Simulation summary

| Crystal | Symmetry | System | Functional | V/N [Å³/atom] | experiment |
|---|---|---|---|---|---|
| NbTaP₂ | Pc, monoclinic | -1.5% biaxial strain in the (001) plane | PBEsol | 15.3 | - |
| Fe3CdSn | R3m | +1.5% biaxial strain in the (0001) plane | PET-OMat-S (machine-learned potential) | 16.3 | - |
| SrSi₆N₈ | Imm2, orthorhombic | - | MACE-MPA-0 (machine-learned potential) | 12.0 | volume = 11.64 Å³/atom (diffraction) |
| Sc₅InN₆ | P-6m2, hexagonal | - | TPSS | 13.8 | - |